{"compound": "WO3", "space_group": "P21/c", "method": "r2SCAN+U", "E_compound − E_competing phases [meV atom⁻¹]": 44}
{"compound": "BiSbSe2S2", "space_group": "Cmc21", "method": "vdW-DF-cx", "volume [Å3/atom]": 25.1}
{"compound": "Dy2ScAlO6", "space_group": "P21/c", "method": "r2SCAN", "incompressibility [GPa]": 200}
{"compound": "Cs2GeSe3", "space_group": "C2/m", "method": "r2SCAN", "mass per unit volume [g/cm3]": 4.11, "E_compound − E_competing phases [meV atom⁻¹]": -31, "cohesive energy per atom [eV/atom]": 3.21, "measured": "Cs2GeSe3 (monoclinic): density = 4.248 g/cm³ (calculated from X-ray cell)"}
{"compound": "Cs2Pd3Te4", "space_group": "Fmmm", "method": "a fit to the RPA's screening (on r2SCAN's bands)", "screening parameter [Å⁻¹]": 1.17}
{"compound": "MnGaAl2", "space_group": "I4/mmm", "method": "r2SCAN", "shear modulus [GPa]": 54, "Young modulus [GPa]": 135}
{"compound": "KTh2(PO4)3", "space_group": "R-3c", "method": "r2SCAN", "volume [Å3/atom]": 17.6, "measured": "KTh2(PO4)3 (C2/c): volume = 13.34 Å³/atom (diffraction)"}
{"compound": "Ti2BC", "space_group": "P21/m", "method": "r2SCAN", "mass per unit volume [g/cm3]": 4.58, "E_compound − E_competing phases [meV atom⁻¹]": 28, "cohesive energy per atom [eV/atom]": 6.75, "density of states at the Fermi level [per eV per atom]": 0.33}
{"compound": "Re2AlB2", "space_group": "Cmmm", "method": "r2SCAN", "formation energy [eV/atom]": -0.25}
{"compound": "(110)-oriented CuTi5TaO13 surface", "space_group": "Cm", "method": "r2SCAN", "γ_surf [J m⁻²]": 0.74}
{"compound": "Bi2HgO4", "space_group": "C2/m", "method": "HSE06", "calculated bandgap energy [eV]": 3.04}
{"compound": "Al7TiTa16O48", "space_group": "Fmm2", "method": "r2SCAN", "mass per unit volume [g/cm3]": 8.33, "E_compound − E_competing phases [meV atom⁻¹]": 45, "cohesive energy per atom [eV/atom]": 7.13}